DFT results

r2SCAN meta-GGA predicts that Nb4C2N (I4/mmm) has a calculated energy band gap of 0.00 eV. DFT (PBE) predicts that vacancy-ordered double perovskite Cs2PbCl6 has a calculated energy band gap of 1.41 eV. HSE06 hybrid DFT predicts that NaAgLu2Te4 (R3m) has a calculated energy band gap of 1.38 eV. In the lab, Cs2SnI2Cl2 (I4/mmm) shows an optical gap of 2.62 eV. HSE06 hybrid DFT predicts that Cs2SnI2Cl2 (Fmm2) has a calculated energy band gap of 2.12 eV. HSE06 hybrid DFT gives KB4F13 (P1) a calculated energy band gap of 10.50 eV. HSE06 hybrid DFT predicts that AgIn2AsSe2 (I-4m2) has a calculated energy band gap of 0.54 eV. HSE06 hybrid DFT gives MgSe2 (Pnnm) a calculated energy band gap of 2.02 eV. Experimentally, CaFe2O4 (Pnma) has a band gap of 1.9 eV (p-type). r2SCAN+U predicts that CaFe2O4 (I-4) has a calculated energy band gap of 3.39 eV. HSE06 hybrid DFT predicts that NaCrO2 (I-4) has a calculated energy band gap of 2.28 eV. DFT (PBEsol) predicts that ZrCuAl (Imma) has a calculated energy band gap of 0.00 eV. In experiments on LaBiOS2 (P4/nmm), the band gap is 1.0 eV (tetragonal layered, CeOBiS2 type, powder, diffuse reflectance). HSE06 hybrid DFT gives LaBiOS2 (P4/nmm) a calculated energy band gap of 1.21 eV. r2SCAN+rVV10 predicts that VI2 (Pnma) has a calculated energy band gap of 1.65 eV. HSE06 hybrid DFT predicts that M-type LuTaO4 has a calculated energy band gap of 5.74 eV. r2SCAN meta-GGA gives NaCoS2 (P-3m1) a calculated energy band gap of 1.24 eV. Measurements on Tl2CdSnSe4 (I-42m) find a band gap of 1.39 eV (optical). HSE06 hybrid DFT predicts that Tl2CdSnSe4 (I-42m) has a calculated energy band gap of 1.11 eV. HSE06 hybrid DFT gives K2O (I4/mmm) a calculated energy band gap of 1.13 eV. r2SCAN meta-GGA gives Tb2AuGe6 (Cm) (remark: 4f levels left out) a calculated energy band gap of 0.00 eV. r2SCAN meta-GGA gives LaPtSb (R3m) a calculated energy band gap of 0.00 eV. HSE06 hybrid DFT predicts that Cu4SiAs3P5 (P1) has a calculated energy band gap of 1.61 eV. When SnSe2 (P-3m1) is measured, the band gap is 1.02 eV. DFT (PBE) gives SnSe2 (Fd-3m) a calculated energy band gap of 0.37 eV. DFT (PBE) gives NiPd3 (I4/mmm) a calculated energy band gap of 0.00 eV. r2SCAN meta-GGA gives Cs2KSi2O3(OH)5 (Cm) a calculated energy band gap of 4.71 eV. DFT (PBE) predicts that La2MgMnO6 (P2_1/c) has a calculated energy band gap of 2.02 eV. HSE06 hybrid DFT gives La6Sb4Te7 (Pmm2) a calculated energy band gap of 0.36 eV. r2SCAN meta-GGA gives WOsGe (Pnma) a calculated energy band gap of 0.00 eV. r2SCAN+rVV10 predicts that K2HgO2 (I4/mmm) has a calculated energy band gap of 2.37 eV. HSE06 hybrid DFT gives CsRaCl3 (Pnma) a calculated energy band gap of 6.13 eV. HSE06 hybrid DFT gives YbNiBiF (P4/nmm) a calculated energy band gap of 0.00 eV. r2SCAN meta-GGA predicts that Mn2CrHf2N5 (C2/m) has a calculated energy band gap of 0.76 eV. DFT (PBE) predicts that CeAsTe (Pnma) has a calculated energy band gap of 0.00 eV. DFT (PBE) gives Sc2TiFe2Si3 (Cmcm) a calculated energy band gap of 0.00 eV. HSE06 hybrid DFT predicts that Sc(OH)F2 (Pmc2_1) has a calculated energy band gap of 7.39 eV.